Simulation summary

Measurements on MgV2O6 (C2/m) find a volume of 11.28 Å³/atom (diffraction). Within BLYP, brannerite-type MgV<sub>2</sub>O<sub>6</sub> [C2/m] (remark: it relaxed far from the starting structure) is found to have a volume of 24.0 Å³/atom. Within r2SCAN, 2H-SnS<sub>2</sub> [P-3m1] is found to have a volume of 24.4 Å³/atom. As measured, MgF2 (P42/mnm) has a volume of 10.87 Å³/atom (diffraction). rutile MgF<sub>2</sub> was studied in revTPSS, where its volume equals 11.1 Å³/atom. In experiments on FeSO4·H2O (C2/c), the volume is 10.12 Å³/atom (193 K, diffraction). Within r2SCAN+U, szomolnokite (FeSO<sub>4</sub>·H<sub>2</sub>O) is found to have a volume of 10.2 Å³/atom. RbSn<sub>2</sub>Br<sub>5</sub> [I4/mcm] was studied in r2SCAN, where its volume equals 33.9 Å³/atom. As measured, USi3 (Pm-3m) has a volume of 16.36 Å³/atom (diffraction). Within r2SCAN-L, USi3 [Pm-3m] is found to have a volume of 16.3 Å³/atom. Experimentally, Nd3Ni13B2 (P6/mmm) has a volume of 13.14 Å³/atom (diffraction). Within r2SCAN+rVV10, Nd3Ni13B2 [P6/mmm] is found to have a volume of 12.8 Å³/atom. As measured, CaTiO3 (Pnma) has a volume of 11.18 Å³/atom (298 K, diffraction). Within r2SCAN, cubic CaTiO<sub>3</sub> [Pm-3m] is found to have a volume of 11.4 Å³/atom. When ZrSi (Pnma) is measured, the volume is 17.41 Å³/atom (diffraction). alpha-ZrSi [Pnma] was studied in PET-MAD (a learned potential that was trained on r2SCAN), at its own relaxed structure and not DFT's, where its volume equals 17.7 Å³/atom. As measured, HfSi (Pnma) has a volume of 16.97 Å³/atom (diffraction). FeB-type HfSi [Pnma] was studied in vdW-DF2, where its volume equals 18.0 Å³/atom. Within RPBE, C15 ScAl2 [Fd-3m] is found to have a volume of 18.6 Å³/atom. In the lab, MnO (Fm-3m) shows a volume of 10.97 Å³/atom (diffraction). Within revTPSS, rock-salt MnO [Fm-3m] is found to have a volume of 10.7 Å³/atom. Within r2SCAN0, EuIrGe<sub>3</sub> [I4mm] is found to have a volume of 19.6 Å³/atom. As measured, V4O7 (P-1) has a volume of 9.82 Å³/atom (diffraction). Within PBE, Magnéli phase V<sub>4</sub>O<sub>7</sub> is found to have a volume of 10.2 Å³/atom. Within HSE06+D3, zinc-blende BeSe [F-43m] is found to have a volume of 16.4 Å³/atom. Pt<sub>2</sub>B [P6<sub>3</sub>/mmc] was studied in revPBE+D3, where its volume equals 12.4 Å³/atom.